Simulation summary

formula & symmetry & system & method & remark & result & observed \\
\hline
orthorhombic Nb1 O5 Ta1 & Pmc2₁, No. 26 & biaxial ε∥ = -1.5%, (001) plane & DFT (PBE) & - & mean electron mass 0.75 m_e & - \\
S2 Se2 V1 W1 & - & 2D slab & revPBE & - & calculated band gap 0.00 eV & - \\
B2 TiNi & Pm3̄m, No. 221 & - & CHGNet 0.3.0 (machine-learned potential) & without LO-TO splitting & top optical phonon 116 cm-1 & - \\
stannite-type Cu₂FeSnSe₄ & - & uniaxial strain ε = -1% along [110] & MACE-MPA-0 (machine-learned potential) & - & energy relative to the unstrained cell 0.381 meV/atom; uniaxial stress, positive in tension -0.521 GPa & - \\
rhombohedral Cu2 O1 Se1 & R3̄m, No. 166 & - & SevenNet-l3i5 (machine-learned potential) & - & lowest optical phonon at the zone centre (negative if imaginary) -216.6 cm⁻¹ & - \\
trigonal Ba2 O3 Sr1 & P3̄m1, No. 164 & - & rigid-ion Morse (force field) & - & elastic constant C44 49.23 GPa & - \\
cubic Al1 Ni1 Ru1 W1 & F4̄3m, No. 216 & - & DFT (PBE) & - & density of states within about 0.2 eV of the Fermi level 0.764 states/eV per atom; mean Fermi velocity 2.879 10⁵ m/s & - \\
tetragonal Al1 O8 Si2 Ta1 & I4̄m2, No. 119 & - & SevenNet-l3i5 (machine-learned potential) & - & volume 10.0 Å³/atom & - \\
InGaAl2O6 & R3 & -0.8% uniaxial strain along [0001] & DFT (PBE) & - & energy relative to the unstrained cell 0.634 meV/atom; uniaxial stress, positive in tension -2.222 GPa & - \\
w-BN & - & uniaxial strain ε = +1% along [0001] & PBE+D3(BJ) & without LO-TO splitting & top optical phonon 1114 cm-1 & unstrained BN (hexagonal, AA' stacking, P63/mmc): highest zone-centre phonon 1366 cm⁻¹ (Raman spectroscopy) \\
PdCoOSe & R3m & - & vdW-DF-C09 & - & volume 13.9 Å³/atom & - \\
hexagonal Cu1 O2 V1 & P6₃/mmc, No. 194 & at 3 gigapascals & PW91 & - & net moment 0.50 μB/atom & - \\
trigonal Al5 As6 Ga1 & P31m, No. 157 & - & GFN1-xTB (tight binding) & - & shear modulus (Hill average) 28.60 GPa; Young's modulus (Hill average) 74.87 GPa; elastic constant C11 106.4 GPa; elastic constant C12 50.92 GPa; elastic constant C13 35.56 GPa; elastic constant C33 131.7 GPa & - \\
ZrVSe2Te2 & - & sheet & DFT (PBEsol) & doubtful & largest spin moment on one atom 1.274 μB & - \\
CuAlCl4 & P2/m & - & PBE+D4 & - & mean electron mass 0.47 m_e & - \\
fcc Pd & - & at 5 gigapascals & DFT (PBEsol) & - & density of states within about 0.2 eV of the Fermi level 2.192 states/eV per atom; mean Fermi velocity 2.887 10⁵ m/s; Drude plasma energy (mean over directions) 7.291 eV; resistivity times mean free path, ρλ (mean over directions) 4.153 10⁻¹⁶ Ω m² & Pd (Fm-3m) at ambient pressure: plasma energy 6.5 eV (crystalline, Drude fit) \\